Computed values

## hcp Hf [P63/mmc], -1% uniaxial strain along [11-20]
DFT-r2SCAN results
mean transverse strain: 0.280 %

## Co4B3 [C2/c]
PET-OMat-S (machine-learned potential) results
remark: without LO-TO splitting
highest zone-center phonon frequency: 720 cm⁻¹

## In5BN6 [Pmm2]
DFT-PBE results
formation energy: 0.15 eV per atom

## FePtNi2 [P2/m]
DFT-PBE results
remark: doubtful: it includes the strain energy of another functional's geometry
formation energy: -0.08 eV per atom

## ZrGa2-type TiAl2, -3.6% biaxial strain in the (001) plane, other dimensions held
PET-OMAD-S (machine-learned potential) results
remark: without LO-TO splitting
highest zone-center phonon frequency: 390 cm⁻¹

## zinc blende BP, +1.6% biaxial strain in the (001) plane
WC results
volume: 12.0 Å³ per atom
measured: unstrained BP (F-43m): volume = 11.68 Å³/atom (diffraction)

## InGa3Te2Se2 [P3m1], at 4 GPa
PBE+D3(BJ) results
volume: 25.6 Å³ per atom

## MnGa4 [Im-3m], -1.5% uniaxial strain along [111]
DFT-PBE results
volume: 17.6 Å³ per atom

## HfZrSe4 [Pc], +1% biaxial strain in the (010) plane
DFT-PBEsol results
calculated band gap: 0.72 eV

## GdNi2Si3 [P6/mmm]
DFT-PBEsol results
formation energy: -0.72 eV per atom

## Li2BiSbTe4 [Pmma]
DFT-HSE06 results
remark: doubtful: the step to a band edge, which was taken from another method's bands, may not hold here
calculated smallest direct gap: 0.311 eV

## Cd2ZnS2Se [I-4m2], +1% biaxial strain in the (001) plane
WC results
volume: 23.9 Å³ per atom

## V8N5 [Cmmm], on the lattice of Nb8N5
DFT-PBE results
density of states within about 0.4 eV of the Fermi level: 0.947 states/eV per atom

## C15 CaPd2, at 4.5 GPa
DFT-r2SCAN results
volume: 18.1 Å³ per atom

## cubic perovskite LaAlO3
GW (G0W0@PBE) results
calculated band gap: 4.77 eV
measured: LaAlO3 (R-3c): band gap = 5.6 eV (single crystal, optical measurement)

## Ru2PdNiSi4 [Pm]
SevenNet-0 (machine-learned potential) results
shear modulus (Hill average): 53.22 GPa
Young's modulus (Hill average): 145.3 GPa